With rVV10, we obtain for arsenic(II) sulfide (space group C2/m, #12) a mean atomic volume of 24.3 Å3/atom. When AsS (P21/c) is measured, the volume is 24.89 Å³/atom (296 K, diffraction). With r2SCAN, we obtain for FeLiSe2 (space group R-3m, #166) a mean atomic volume of 18.7 Å3/atom. Calculations on RuY2LiO6 (space group P21/c, #14) with PBEsol yield a mean atomic volume of 11.1 Å3/atom. With MACE-MPA-0 (machine-learned potential), we obtain for Zn4PdPt5 (space group P4/mmm, #123) a mean atomic volume of 14.7 Å3/atom. Calculations on HgSnSe2 (space group I-42d, #122) with PBEsol yield a mean atomic volume of 32.9 Å3/atom. Calculations on PbPt6Ta (space group Amm2, #38) (+0.5% biaxial strain in the (100) plane) with PBEsol yield a mean atomic volume of 16.3 Å3/atom. With r2SCAN, we obtain for Pb6CoLa (space group P4/mmm, #123) a mean atomic volume of 29.5 Å3/atom. Calculations on InSc2P (space group R-3m, #166) with r2SCAN yield a mean atomic volume of 22.0 Å3/atom.